Task: estimate the r2SCAN meta-GGA result for ordered Sn$_{0.5}$Ge$_{0.25}$Si$_{0.25}$ [P-4m2, tetragonal].
Answer: lattice parameter a 4.294 Å, length of lattice vector c 6.061 Å, ρ 5.026 g/cc, ⟨d$_{NN}$⟩ 2.620 Å, shortest Sn nearest-neighbour distance 2.613 Å and maximum distance from Sn to its first-shell neighbors 2.643 Å

Task: estimate the HSE06+D3 result for HgPtCl$_6$ [C2/m, monoclinic] (-3% uniaxial strain along [001]).
Answer: lattice parameter a 6.532 Å, unit cell dimension b 10.66 Å, length of lattice vector c 6.167 Å, ρ 4.990 g/cc, ⟨d$_{NN}$⟩ 2.348 Å and shortest Hg nearest-neighbour distance 2.599 Å

Task: estimate the r2SCAN meta-GGA result for GaGeSb [P-3m1, trigonal].
Answer: lattice parameter a 4.236 Å, length of lattice vector c 10.42 Å, ρ 5.415 g/cc and ⟨d$_{NN}$⟩ 2.546 Å

Q: What does r2SCAN meta-GGA give for ordered In$_{0.25}$Ga$_{0.5}$Al$_{0.25}$Sb [Amm2, orthorhombic] (-3% biaxial strain in the (100) plane)?
A: The lattice parameter a is 4.512 Å, the unit cell dimension b is 8.570 Å, the length of lattice vector c is 12.14 Å, the ρ is 5.436 g/cc, the ⟨d$_{NN}$⟩ is 2.636 Å and the shortest Al nearest-neighbour distance is 2.633 Å.

Q: What does r2SCAN meta-GGA give for LiLaCoCu [C2, monoclinic]?
A: The lattice parameter a is 3.773 Å, the unit cell dimension b is 10.80 Å, the length of lattice vector c is 3.703 Å, the ρ is 5.907 g/cc, the ⟨d$_{NN}$⟩ is 2.555 Å and the mean separation ⟨d⟩ between lithium and its 7 closest neighbors is 2.821 Å.

Q: What does r2SCAN meta-GGA give for CuPbAsO$_4$ [P-1, triclinic] (+1.5% biaxial strain in the (001) plane)?
A: The lattice parameter a is 4.939 Å, the unit cell dimension b is 5.932 Å, the length of lattice vector c is 7.894 Å, the ρ is 6.236 g/cc, the ⟨d$_{NN}$⟩ is 1.811 Å and the shortest As nearest-neighbour distance is 1.685 Å.

Q: What does GGA-PBEsol give for Co$_2$Fe [C2/c, monoclinic]?
A: The lattice parameter a is 7.325 Å, the unit cell dimension b is 4.308 Å, the length of lattice vector c is 4.759 Å, the ρ is 8.996 g/cc, the ⟨d$_{NN}$⟩ is 2.441 Å and the β (conventional cell) is 121.4 °.

Task: estimate the r2SCAN meta-GGA result for stannite-type Cu$_2$CdSnTe$_4$.
Answer: lattice parameter a 6.253 Å, length of lattice vector c 12.37 Å, ρ 5.962 g/cc, ⟨d$_{NN}$⟩ 2.644 Å, shortest Cu nearest-neighbour distance 2.585 Å and maximum distance from Cu to its first-shell neighbors 2.585 Å
When Cu2CdSnTe4 (I-42m) is measured, a = 6.198, c = 12.256 Å (tetragonal) and the density is 6.127 g/cm³ (stannite, 300 K, X-ray).

Q: What does GGA-PBEsol give for ordered Ga$_{1.5}$Al$_{0.5}$NP [P3m1, trigonal]?
A: The lattice parameter a is 3.501 Å, the length of lattice vector c is 11.66 Å, the ρ is 4.375 g/cc, the ⟨d$_{NN}$⟩ is 2.049 Å, the shortest P nearest-neighbour distance is 2.256 Å and the maximum distance from P to its first-shell neighbors is 2.351 Å.

Task: estimate the r2SCAN meta-GGA result for NaAlSe$_2$ [C2, monoclinic] (-2.4% uniaxial strain along [010]).
Answer: lattice parameter a 6.023 Å, unit cell dimension b 13.83 Å, length of lattice vector c 6.972 Å, ρ 2.379 g/cc, ⟨d$_{NN}$⟩ 2.522 Å and shortest Al nearest-neighbour distance 2.387 Å

Task: estimate the r2SCAN meta-GGA result for Si5C [P-6m2].
Answer: lattice parameter a 3.576 Å, length of lattice vector c 18.09 Å, ρ 2.527 g/cc and ⟨d$_{NN}$⟩ 2.130 Å

Q: What does r2SCAN+D3(BJ) give for HfSeTe [P3m1, trigonal] (+2% biaxial strain in the (0001) plane)?
A: The lattice parameter a is 3.940 Å, the length of lattice vector c is 6.448 Å, the ρ is 7.376 g/cc, the ⟨d$_{NN}$⟩ is 2.756 Å, the shortest Hf nearest-neighbour distance is 2.684 Å and the maximum distance from Hf to its first-shell neighbors is 2.898 Å.

Task: estimate the GGA-PBEsol result for AuSnSb [P3m1].
Answer: lattice parameter a 4.111 Å, length of lattice vector c 4.996 Å, ρ 9.933 g/cc and ⟨d$_{NN}$⟩ 2.772 Å

Q: What does HSE06 hybrid DFT give for Ba$_2$ZnAsSb [P2$_1$/m, monoclinic]?
A: The lattice parameter a is 7.942 Å, the unit cell dimension b is 4.638 Å, the length of lattice vector c is 10.05 Å, the ρ is 5.025 g/cc, the ⟨d$_{NN}$⟩ is 2.765 Å and the β (conventional cell) is 106.7 °.

Task: estimate the r2SCAN meta-GGA result for Sr$_2$GeO$_4$ [P2$_1$/m, monoclinic] (at 2 GPa).
Answer: lattice parameter a 5.671 Å, unit cell dimension b 5.756 Å, length of lattice vector c 6.934 Å, ρ 4.858 g/cc, ⟨d$_{NN}$⟩ 1.957 Å and shortest O nearest-neighbour distance 1.750 Å

Task: estimate the r2SCAN meta-GGA result for Ag$_5$Sn [C2, monoclinic] (-2% biaxial strain in the (100) plane).
Answer: lattice parameter a 9.035 Å, unit cell dimension b 5.002 Å, length of lattice vector c 5.568 Å, ρ 10.13 g/cc, ⟨d$_{NN}$⟩ 2.883 Å and shortest Sn nearest-neighbour distance 2.890 Å

Task: estimate the r2SCAN meta-GGA result for AlB2-type CrB$_2$ [P6/mmm, hexagonal].
Answer: lattice parameter a 2.981 Å, length of lattice vector c 3.056 Å, ρ 5.198 g/cc and ⟨d$_{NN}$⟩ 1.914 Å
When it is measured, a = 2.969, c = 3.066 Å (θ, AlB2 type) and the density is 5.2 g/cm³ (theoretical density).

Task: estimate the HSE06 hybrid DFT result for GaAlB$_3$N$_5$ [R3m, rhombohedral] (at 5 GPa).
Answer: lattice parameter a 2.779 Å, length of lattice vector c 34.32 Å, ρ 4.324 g/cc, ⟨d$_{NN}$⟩ 1.612 Å, shortest B nearest-neighbour distance 1.496 Å and maximum distance from B to its first-shell neighbors 1.685 Å

Task: estimate the r2SCAN meta-GGA result for BaLaS$_2$ [C2/m, monoclinic].
Answer: lattice parameter a 7.434 Å, unit cell dimension b 4.296 Å, length of lattice vector c 7.609 Å, ρ 4.921 g/cc, ⟨d$_{NN}$⟩ 3.014 Å and mean separation ⟨d⟩ between sulfur and its 6 closest neighbors 3.066 Å

Q: What does r2SCAN meta-GGA give for Hf4RhIn [P4/mmm]?
A: The lattice parameter a is 3.250 Å, the length of lattice vector c is 11.57 Å, the ρ is 12.65 g/cc, the ⟨d$_{NN}$⟩ is 2.956 Å, the shortest Hf nearest-neighbour distance is 2.826 Å and the maximum distance from Hf to its first-shell neighbors is 3.287 Å.

Q: What does r2SCAN meta-GGA give for BaCaZnBi$_2$ [Cmc2$_1$, orthorhombic]?
A: The lattice parameter a is 4.770 Å, the unit cell dimension b is 18.60 Å, the length of lattice vector c is 7.521 Å, the ρ is 6.575 g/cc, the ⟨d$_{NN}$⟩ is 3.063 Å and the mean separation ⟨d⟩ between bismuth and its 2 closest neighbors is 2.867 Å.

Q: What does r2SCAN meta-GGA give for TiAuIn$_2$ [P4/mmm, tetragonal]?
A: The lattice parameter a is 4.324 Å, the length of lattice vector c is 4.093 Å, the ρ is 10.29 g/cc, the ⟨d$_{NN}$⟩ is 2.977 Å, the shortest Ti nearest-neighbour distance is 2.977 Å and the maximum distance from Ti to its first-shell neighbors is 3.058 Å.

Q: What does r2SCAN meta-GGA give for monoclinic Ga$_2$Se$_3$ (+3% biaxial strain in the (010) plane)?
A: The lattice parameter a is 6.925 Å, the unit cell dimension b is 11.65 Å, the length of lattice vector c is 6.894 Å, the ρ is 4.744 g/cc, the ⟨d$_{NN}$⟩ is 2.395 Å and the shortest Se nearest-neighbour distance is 2.347 Å.
Measurements on Ga2Se3 (Cc) find a = 6.661, b = 11.652, c = 6.649 Å (X-ray powder diffraction, on the paper's own axes).

Q: What does r2SCAN meta-GGA give for HfNbC2 [R-3m] (+3% biaxial strain in the (11-20) plane)?
A: The lattice parameter a is 3.279 Å, the length of lattice vector c is 16.29 Å, the ρ is 9.929 g/cc, the ⟨d$_{NN}$⟩ is 2.284 Å, the shortest C nearest-neighbour distance is 2.272 Å and the maximum distance from C to its first-shell neighbors is 2.365 Å.